Calculated properties

[r2SCAN] Pt₅Al (space group No. 12), Cu_{Pt} (site 2 of 3), 1 in 30: lattice constant a = 11.84 Å, unit-cell parameter b = 2.818 Å, unit-cell edge length c = 5.543 Å, average distance from the dopant site to its 12 nearest neighbors = 2.754 Å, relative change in mean atomic volume = -0.493 %
[r2SCAN] La7Ni16 (space group Fmm2), Pt substituting for Ni (6-fold site), 1 in 32: lattice constant a = 10.27 Å, unit-cell parameter b = 10.33 Å, unit-cell edge length c = 14.43 Å, average distance from the dopant site to its 6 nearest neighbors = 2.582 Å, relative change in mean atomic volume = 0.850 %
[r2SCAN] BaSrPtSi (space group No. 160): lattice constant a = 4.326 Å, unit-cell edge length c = 25.95 Å, theoretical density = 5.306 g/cc, mean nearest-neighbour (NN) spacing = 2.880 Å, shortest interatomic distance = 2.498 Å
[r2SCAN] IrAg₂CuAl₄ (space group No. 156): lattice constant a = 4.221 Å, unit-cell edge length c = 8.139 Å
[PBEsol] Fe₄Pt₃Ni₇ (space group No. 123), Li_{Ni} (site 4 of 4), 14.3% Li: lattice constant a = 2.589 Å, unit-cell edge length c = 25.30 Å, average distance from the dopant site to its 12 nearest neighbors = 2.683 Å, relative change in mean atomic volume = 2.722 %
[r2SCAN] Hf₂MoPt (space group No. 123): lattice constant a = 3.338 Å, unit-cell edge length c = 6.473 Å
[r2SCAN] NaScIn2Cl6 (space group R3): lattice constant a = 7.339 Å, unit-cell edge length c = 17.62 Å
[r2SCAN] WRuNi2 (space group P4/mmm), Ir substituting for Ru, 1 in 8: lattice constant a = 3.640 Å, unit-cell edge length c = 3.780 Å, average distance from the dopant site to its 12 nearest neighbors = 2.613 Å, relative change in mean atomic volume = 0.251 %
[r2SCAN] Hf₃Ta₂NbC₆ (space group No. 2), B_{C} (next to 3 Hf, 2 Nb and 1 Ta), 1 in 12: lattice constant a = 3.220 Å, unit-cell parameter b = 5.596 Å, unit-cell edge length c = 8.518 Å, average distance from the dopant site to its 6 nearest neighbors = 2.293 Å, relative change in mean atomic volume = 0.776 %
[PBEsol] indium bismuthide (space group No. 64): lattice constant a = 11.55 Å, unit-cell parameter b = 6.296 Å, unit-cell edge length c = 6.276 Å
[HSE06] TlBi₂Cl₇ (space group No. 2), In_{Tl}, 1 in 4: lattice constant a = 7.362 Å, unit-cell parameter b = 8.839 Å, unit-cell edge length c = 11.00 Å, average distance from the dopant site to its 7 nearest neighbors = 3.395 Å, relative change in mean atomic volume = 0.004 %
[rVV10] 1T-vanadium diselenide: lattice constant a = 3.416 Å, unit-cell edge length c = 6.186 Å [measured: a = 3.354, c = 6.097 Å (1T, single crystal, 300 K, synchrotron X-ray diffraction)]